Computed values

Crystal & Space group & System & Theory & Result & experimental value \\
\hline
Ga$_{3}$PBiSb & Cm, No. 8 & - & DFT (PBEsol) & energy of formation -0.1 eV per atom & - \\
ordered Pt$_{2}$Ge$_{1.5}$Si$_{1.5}$ & P$\bar{6}$m2, No. 187 & - & DFT (PBE) & density of states within about 0.2 eV of the Fermi level 0.357 states/eV per atom & - \\
α-quartz SiO$_{2}$ & P3$_{1}$21, No. 152 & (0001) biaxial strain, ε = -1% & Tersoff (force field) & volume 14 Å³ per atom & unstrained SiO2 (P3121): volume = 12.56 Å³/atom (diffraction) \\
Ni$_{2}$ZnPb & Fm$\bar{3}$m, No. 225 & - & DFT (PBEsol) & volume 14 Å³ per atom & - \\